According to PBE, Ce2 Hg3 Mg14 (R-3m) has a net magnetization of 0.0 μB/atom.
According to r2SCAN, O2 Ti1 (I4/mmm) has a net magnetization of 0.0 μB/atom.
According to r²SCAN+rVV10, F3 Nb1 O1 (C2) has a theoretical density of 4.14 g/cm3, an energy above the convex hull of competing phases of 56 meV per atom and a cohesive energy Ec of 5.69 eV atom⁻¹.
According to r²SCAN+rVV10, Cs3Rb3Au2(N3)4 (C2/m) (gap: HSE06, wavelength: 589, thickness: 500) has a computed Kane energy at the minimum direct band gap of 0.00 eV.
At the r²SCAN+rVV10 level, Au1 Cs1 O2 (Cmcm) shows a theoretical density of 6.35 g/cm3, an energy above the convex hull of competing phases of -78 meV per atom and a cohesive energy Ec of 3.48 eV atom⁻¹.
According to HSE06, NaBiO3 (Fd-3m) has a computed minimum direct band gap of 1.32 eV.
According to r²SCAN+U+rVV10, Co1 Cu2 I4 (P-42m) has a mean atomic volume of 30 Å³/atom.
According to r²SCAN+rVV10, Hg1 Na1 O1 (I4/mmm) has a computed bandgap energy of 0.8 eV.
At the r2SCAN level, KBaLaTiO5 (P4/nmm) shows a theoretical density of 5.16 g/cm3 and a cohesive energy Ec of 5.92 eV atom⁻¹.
According to r2SCAN, PbMo3Se3 (P63/m) has a mean atomic volume of 21 Å³/atom.
According to r²SCAN+rVV10, Ba3 Pd1 Se5 (P21/m) has a net magnetization of 0.0 μB/atom.
At the r²SCAN+rVV10 level, Cl2 F5 In1 Sc2 (P4/mmm) shows a computed minimum direct band gap of 3.42 eV.
According to r2SCAN, CdAl2SeS3 (Pc) has a theoretical density of 3.41 g/cm3, an energy above the convex hull of competing phases of 4 meV per atom and a cohesive energy Ec of 3.92 eV atom⁻¹.
According to r2SCAN, Cu1 Na1 Nb2 S4 (P63mc) has a theoretical density of 4.84 g/cm3 and a cohesive energy Ec of 4.89 eV atom⁻¹.
At the r2SCAN level, Fr2GeH6 (P63mc) shows a theoretical density of 4.25 g/cm3 and an energy above the convex hull of competing phases of 26 meV per atom.
According to r2SCAN, F6 Fe1 Ru1 (R-3) has a theoretical density of 4.52 g/cm3, an energy above the convex hull of competing phases of 14 meV per atom and a cohesive energy Ec of 4.25 eV atom⁻¹.
Experiment gives Ce1 Ni1 Sn1 (Pnma) a volume of 21.77 Å³/atom (diffraction). At the r2SCAN level, Ce1 Ni1 Sn1 (Pnma) shows a mean atomic volume of 22 Å³/atom.
At the PBEsol+DMFT at 600 K, paramagnetic level, Mn2 O11 Sr7 (I4/mmm) (double counting: following, kelvin: 600) shows an energy gap from paramagnetic DMFT of 1.1 eV, a largest long-lived local moment along one axis in paramagnetic DMFT of 2.9 μB and a max. local √⟨m_z²⟩ (DMFT) of 3.12 μB.
At the r2SCAN level, Cs4 F13 Sc3 (P4/mmm) shows a net magnetization of 0.0 μB/atom.
According to r2SCAN, Li3 S4 Sb1 (P-42m) has a theoretical density of 2.69 g/cm3, an energy above the convex hull of competing phases of 185 meV per atom and a cohesive energy Ec of 3.20 eV atom⁻¹.
According to r2SCAN, BaZnAs2 (Imm2) has an E_form of -0.9 eV atom⁻¹.
At the HSE06 level, Ac1 O6 Pa1 Ra2 (Fm-3m) shows a computed minimum direct band gap of 4.29 eV.
At the HSEsol level, Au1 P1 Sr1 (P63/mmc) shows a computed bandgap energy of 0.0 eV.
According to r2SCAN, F4 Rb1 V1 (P4/mbm) has a theoretical density of 3.83 g/cm3, an energy above the convex hull of competing phases of -10 meV per atom and a cohesive energy Ec of 4.75 eV atom⁻¹.